{"formula": "trigonal GaAlSeS", "sg": "P3m1", "case": "-1.2% biaxial strain parallel to (0001)", "xc": "r²SCAN+D3(BJ)", "volume [Å³/atom]": 23}
{"formula": "trigonal Pb3CGe2", "sg": "P3m1", "xc": "PET-OMat-S (machine-learned potential)", "shear modulus (Hill average) [GPa]": 16.90, "Young's modulus (Hill average) [GPa]": 44.71, "elastic constant C11 [GPa]": 63.26, "elastic constant C12 [GPa]": 32.41, "elastic constant C13 [GPa]": 27.22, "elastic constant C33 [GPa]": 79.38}
{"formula": "trigonal Cu2InGaO4", "sg": "P-3m1", "xc": "WC", "shear modulus (Hill average) [GPa]": 38.50, "Young's modulus (Hill average) [GPa]": 106.1, "elastic constant C11 [GPa]": 188.0, "elastic constant C12 [GPa]": 87.22, "elastic constant C13 [GPa]": 110.1}
{"formula": "Li4BN2Cl", "sg": "P4/mmm", "xc": "GGA-PBEsol", "density [g/cm³]": 1.238, "mean distance to the nearest neighbour [Å]": 1.872, "lattice constant a [Å]": 4.186, "lattice constant c [Å]": 7.812, "mean distance from the Li site to its 2 nearest neighbours [Å]": 2.094}
{"formula": "cubic perovskite SrNbO3", "case": "ε_[001] = -3%, uniaxial", "xc": "LAK", "theoretical band gap [eV]": 0.0}
{"formula": "tetragonal Sn2PbSi5", "sg": "P-42m", "case": "fixed Sn2GeSi5 cell", "xc": "SevenNet-0 (machine-learned potential)", "shear modulus (Hill average) [GPa]": 11.05, "Young's modulus (Hill average) [GPa]": 31.77, "elastic constant C11 [GPa]": 100.5, "elastic constant C12 [GPa]": 77.36, "elastic constant C13 [GPa]": 77.36, "elastic constant C33 [GPa]": 96.20}
{"formula": "PtCuAl4", "sg": "P4/mmm", "xc": "SevenNet-l3i5 (machine-learned potential)", "formation energy [eV/atom]": -0.4}
{"formula": "tetragonal Pb2ZrNbO6", "sg": "P4/mmm", "case": "under an applied pressure of 20 GPa", "xc": "GGA-PBEsol", "lattice constant a [Å]": 3.968, "lattice constant c [Å]": 7.944, "density [g/cm³]": 9.219, "mean distance to the nearest neighbour [Å]": 2.135, "shortest distance from Nb to its first shell of neighbours [Å]": 1.945, "longest distance from Nb to its first shell of neighbours [Å]": 1.984}
{"formula": "orthorhombic PdNi3", "sg": "Pmmm", "xc": "GGA-PBE", "net magnetic moment [μB/atom]": 0.6, "experiment": "Ni0.75Pd0.25 (alloy, Fm-3m): saturation moment per atom = 0.59 μB"}
{"formula": "MgCdHf2O6", "sg": "R3", "xc": "GGA-PBEsol", "volume [Å³/atom]": 12}
{"formula": "tetragonal ZnGa2", "sg": "P4/mmm", "xc": "PET-OMat-S (machine-learned potential)", "lowest optical phonon at the zone centre (negative if imaginary) [cm⁻¹]": 20.13}
{"formula": "tetragonal potassium cobalt trifluoride", "sg": "P4/mmm", "case": "under uniaxial strain of -3% in the [100] direction, other dimensions fixed", "xc": "SevenNet-l3i5 (machine-learned potential)", "energy relative to the unstrained cell [meV/atom]": 4.709, "uniaxial stress, positive in tension [GPa]": -3.857}
{"formula": "monoclinic silicon dioxide", "sg": "C2", "case": "-2% biaxial strain parallel to (001)", "xc": "GGA-PBE", "lattice constant a [Å]": 7.511, "lattice constant b [Å]": 11.83, "lattice constant c [Å]": 5.002, "density [g/cm³]": 1.949, "mean distance to the nearest neighbour [Å]": 1.623, "shortest distance from O to its first shell of neighbours [Å]": 1.610, "experiment": "unstrained SiO2 (hexagonal quartz-like): density = 2.65 g/cm³"}
{"formula": "hexagonal-diamond Ge", "sg": "P63/mmc", "case": "+1% uniaxial strain along [11-20]", "xc": "Tersoff (force field)", "volume [Å³/atom]": 23, "experiment": "unstrained Ge (Fd-3m): volume = 22.63 Å³/atom (diffraction)"}
{"formula": "rhombohedral CrNbCN", "sg": "R3m", "xc": "GGA-PBE", "density [g/cm³]": 7.056, "mean distance to the nearest neighbour [Å]": 2.102, "lattice constant a [Å]": 3.089, "lattice constant c [Å]": 14.61, "mean distance from the Nb site to its 6 nearest neighbours [Å]": 2.196}
{"formula": "ZrOS", "sg": "I-4m2", "xc": "SevenNet-0 (machine-learned potential)", "volume [Å³/atom]": 20, "experiment": "ZrOS (P213): volume = 15.40 Å³/atom (diffraction)"}